DFT results

AM05 run on Bi2O2Se [No. 139], +1% [100] uniaxial strain finished: energy relative to the unstrained cell = 0.654 meV/atom, uniaxial stress, positive in tension = 1.213 GPa
HSE06 run on Au6In [P4/mmm] finished: density of states within about 0.2 eV of the Fermi level = 0.280 states/eV per atom
PBEsol run on Na3Tl2InO6 [C2/m] finished: formation energy = -1.31 eV/atom
GFN1-xTB (tight binding) run on Sn3Si2Ge [No. 44], -1.5% (001) biaxial strain finished: energy relative to the unstrained cell = 3.277 meV/atom, mean in-plane stress, positive in tension = -1.270 GPa
HSE06 run on Mg2RuGa3 [No. 166], -1% (0001) biaxial strain finished: calculated band gap = 0.00 eV
HSE06 run on CsRbLi2Sn2S4 [No. 8] (remark: doubtful: it relaxed to a cell whose proportions differ from the given one's by over 8%) finished: formation energy = -1.03 eV/atom
r2SCAN run on Ti2S [No. 194], in the unit cell of Hf2S finished: density of states within about 0.2 eV of the Fermi level = 0.929 states/eV per atom
HSE06 run on RhSn2 [No. 140] finished: volume = 19.4 Å³/atom [observed: volume 19.25 Å³/atom (diffraction)]
PBEsol run on Ti3Ga [No. 63], in the unit cell of Ti3Si (remark: doubtful: the average over energy may be far from the value at the Fermi level itself, and can even change the other way) finished: density of states within about 0.2 eV of the Fermi level = 0.904 states/eV per atom
r2SCAN run on ScHfCu2 [No. 139] finished: density = 8.661 g/cm³, mean distance to the nearest neighbour = 2.795 Å, lattice constant a = 4.563 Å, lattice constant c = 6.455 Å, mean distance from the Cu site to its 14 nearest neighbours = 2.980 Å
r2SCAN run on MgCd4Te5 [No. 44] finished: hole mass (harmonic mean over directions) = 0.306 m_e
PET-OMAD-S (machine-learned potential) run on Ti4TaV3C4 [No. 160] (remark: doubtful: the cell is unstable against strain in DFT) finished: bulk modulus = 169 GPa
EAM (force field) run on NiAl [No. 191] finished: lowest optical phonon at the zone centre (negative if imaginary) = -151.5 cm⁻¹
LDA run on K2ZnO2 [I4/mmm] finished: elastic Debye temperature = 290.1 K
PET-OMat-S (machine-learned potential) run on rhombohedral BaBiO3 [R-3], +0.8% uniaxial strain along [0001] finished: volume = 17.3 Å³/atom [observed: unstrained BaBiO3 (R-3): volume 16.58 Å³/atom (diffraction)]
Stillinger-Weber (force field) run on zincblende ZnSe, +0.75% [110] uniaxial strain finished: volume = 22.8 Å³/atom [observed: unstrained ZnSe (F-43m): volume 22.55 Å³/atom (diffraction)]
HISS run on TiCoPtAl [No. 22] finished: volume = 13.4 Å³/atom
AM05 run on Li3F2Cl [No. 164] finished: calculated band gap = 4.62 eV
PET-OMat-S (machine-learned potential) run on Ti3Cu2 [No. 139] finished: shear modulus (Hill average) = 49.73 GPa, Young's modulus (Hill average) = 131.0 GPa, elastic constant C11 = 152.8 GPa, elastic constant C12 = 105.0 GPa, elastic constant C13 = 101.7 GPa, elastic constant C33 = 152.8 GPa
PBEsol run on MoN2 [P-6m2] finished: calculated smallest direct gap = 1.327 eV
r2SCAN+SOC run on La4Y4Bi3Sb [No. 107] finished: density of states within about 0.4 eV of the Fermi level = 0.894 states/eV per atom, energy of mixing from LaYBi and LaYSb in the P4/nmm structure = 0.990 meV/atom
HSE06 run on MgPdCuSi [F-43m] (remark: doubtful: it includes the strain energy of another functional's geometry) finished: formation energy = -0.43 eV/atom
r2SCAN+D3(BJ) run on In2Ga2SSe3 [No. 8] finished: volume = 26.2 Å³/atom
TM run on Rb2TlInO4 [P2/m], +1% biaxial strain in the (010) plane finished: calculated band gap = 1.28 eV